HSE06 predicts that Ba3SrMg4 (P4/mmm) (-1.5% uniaxial strain along [001]) has a density of states within about 0.2 eV of the Fermi energy of 0.652 states/eV per atom.
r2SCAN+D3(BJ) predicts that 1T-ZrTe2 ([11-20], [1-100] shear strain component = +1.2%) has a density of states within about 0.2 eV of the Fermi energy of 0.227 states/eV per atom, a mean Fermi velocity ⟨vF⟩ of 3.934 10⁵ m/s, a total energy per atom referenced to zero strain of 0.437 meV/atom and a shear stress τ of 0.380 GPa.
HSEsol gives GaCu2AuHf4 (R-3m) a density of states within about 0.2 eV of the Fermi energy of 0.604 states/eV per atom.
AM05 gives CdPt3Mg4 (P4/mmm) a density of states within about 0.2 eV of the Fermi energy of 0.317 states/eV per atom.
BEEF-vdW predicts that Pt2Mg4YSr (Amm2) (+2% strain along the [100] axis, no transverse cell relaxation) has a density of states within about 0.2 eV of the Fermi energy of 0.580 states/eV per atom.
PBEsol+SOC predicts that Sn3NiSr (I4mm) has a density of states within about 0.2 eV of the Fermi energy of 0.348 states/eV per atom.
vdW-DF gives Cu7Ag (P-6m2) (at 12 GPa) a density of states within about 0.2 eV of the Fermi energy of 0.287 states/eV per atom.
r2SCAN+SOC predicts that CaLaGaGe (Amm2) (on the lattice of CaLaGaSi) has a density of states within about 0.2 eV of the Fermi energy of 0.397 states/eV per atom and a mean Fermi velocity ⟨vF⟩ of 3.458 10⁵ m/s.
vdW-DF-C09 gives FePd2Ni (P2/m) (at 4 GPa) a density of states within about 0.2 eV of the Fermi energy of 0.977 states/eV per atom, a mean Fermi velocity ⟨vF⟩ of 2.994 10⁵ m/s, a DOS spin polarization near EF of -70.23 % and a highest spin magnetic moment among all atomic sites of 2.961 Bohr magnetons.
TM gives Ag5TiMg4 (P4/mmm) a density of states within about 0.2 eV of the Fermi energy of 0.439 states/eV per atom, a DOS spin polarization near EF of 10.47 % and a highest spin magnetic moment among all atomic sites of 0.726 Bohr magnetons.
HSE06 gives delafossite PdCoO2 (R-3m) (+2% uniaxial strain along [0001], other dimensions held) a density of states within about 0.2 eV of the Fermi energy of 0.082 states/eV per atom, a total energy per atom referenced to zero strain of 7.864 meV/atom and a σ_uniaxial (tensile > 0) of 12.12 GPa.
mBEEF predicts that Co2Ni3Mo (P-6m2) has a density of states within about 0.2 eV of the Fermi energy of 1.028 states/eV per atom, a DOS spin polarization near EF of -51.45 % and a highest spin magnetic moment among all atomic sites of 1.954 Bohr magnetons.
TPSS predicts that RuTiZrHfN4 (P2/m) has a density of states within about 0.2 eV of the Fermi energy of 0.661 states/eV per atom.
r2SCAN predicts that LaFeO3 (R-3c) has a density of states within about 0.2 eV of the Fermi energy of 0.210 states/eV per atom, a DOS spin polarization near EF of -16.93 % and a highest spin magnetic moment among all atomic sites of 4.099 Bohr magnetons. Experiment gives LaFeO3 (Pnma) an ordered moment of 4 μB (for Fe, 290 K, neutron powder diffraction).
rSCAN gives AlCuLuBaO5 (P4mm) a density of states within about 0.2 eV of the Fermi energy of 0.079 states/eV per atom.
HSE06 gives AuPd2Te6 (P-31m) (biaxially strained by +2.4% in the (0001) plane) a density of states within about 0.2 eV of the Fermi energy of 0.461 states/eV per atom.